{"compound": "WMoSe3Te", "space_group": "P3m1, No. 156", "method": "HSE06+D3(BJ)", "average volume per atom [Å³ per atom]": 19.8}
{"compound": "rock-salt GaP", "method": "PET-OMAD-S (machine-learned potential)", "average volume per atom [Å³ per atom]": 16.5, "experiment": "GaP (F-43m): volume = 20.24 Å³/atom (diffraction)"}
{"compound": "Rb2SrCd2O4", "space_group": "C2/m", "method": "r²SCAN", "average volume per atom [Å³ per atom]": 19.9}
{"compound": "BeZnCd4Te6", "space_group": "Cm, No. 8", "method": "PET-OMAD-S (machine-learned potential)", "average volume per atom [Å³ per atom]": 30.7}
{"compound": "AlInSiS", "space_group": "Cc, No. 9", "method": "PBEsol", "average volume per atom [Å³ per atom]": 24.0}
{"compound": "Ta2V2WCr", "space_group": "P4mm, No. 99", "method": "PBEsol", "average volume per atom [Å³ per atom]": 14.7}
{"compound": "ScInGeAl", "space_group": "P-1, No. 2", "method": "PBEsol", "average volume per atom [Å³ per atom]": 18.9}
{"compound": "CsNaPdH2", "space_group": "I4mm, No. 107", "system": "+0.75% biaxial strain in the (001) plane", "method": "r²SCAN", "average volume per atom [Å³ per atom]": 22.8}
{"compound": "Sn2Ge2SSe3", "space_group": "Pm, No. 6", "system": "+1% biaxial strain in the (001) plane", "method": "r2SCAN+rVV10", "average volume per atom [Å³ per atom]": 25.2}
{"compound": "AgAl", "space_group": "Cmme, No. 67", "method": "r²SCAN", "average volume per atom [Å³ per atom]": 16.4, "experiment": "AgAl (R-3m): volume = 17.18 Å³/atom (diffraction)"}
{"compound": "Ag3In2GaS6", "space_group": "C2/m, No. 12", "method": "r²SCAN", "average volume per atom [Å³ per atom]": 22.8}
{"compound": "Na2HgSnSSe3", "space_group": "Cm", "method": "HISS+SOC", "average volume per atom [Å³ per atom]": 29.3}